{"compound": "WSSe", "system": "sheet", "method": "LDA", "remark": "doubtful", "ionization potential (IP) [eV]": 6.0}
{"compound": "MgFe6GaGe5", "space_group": "P-6m2", "method": "PBE", "formation enthalpy [eV per atom]": -0.2}
{"compound": "monoclinic Pb3SeTe2", "space_group": "C2/m", "system": "ordered, space group Immm", "method": "PBEsol", "volume per atom [Å³ per atom]": 32}
{"compound": "Hf3Zr2N5", "space_group": "C2/m", "system": "+3% biaxial strain in the (001) plane", "method": "PBE", "distance from hafnium to the furthest atom in its first coordination sphere [Å]": 2.338, "out-of-plane strain ε_⊥ for the (001) orientation [%]": -1.827}
{"compound": "W2Mo2S7Se", "space_group": "Cm", "system": "-0.5% uniaxial strain along [001]", "method": "PBE+D3(BJ)", "cell length a [Å]": 25.00, "lattice parameter b [Å]": 3.171, "unit cell dimension c [Å]": 5.455, "crystallographic density D_x [g/cm^3]": 6.789, "average nearest-neighbour interatomic distance [Å]": 2.409, "shortest S–neighbor distance in the first coordination shell [Å]": 2.391}
{"compound": "rhombohedral VNbC2", "space_group": "R-3m", "method": "PBE", "volume per atom [Å³ per atom]": 10}
{"compound": "monoclinic Sb4S3Te3", "space_group": "C2/m", "method": "PBE+D3(BJ)", "formation enthalpy [eV per atom]": -0.2}
{"compound": "4H-SiC", "space_group": "P63mc", "system": "at 4 GPa", "method": "Vashishta (force field)", "volume per atom [Å³ per atom]": 10, "lab value": "SiC (R3m) at ambient pressure: volume 10.36 Å³/atom (diffraction)"}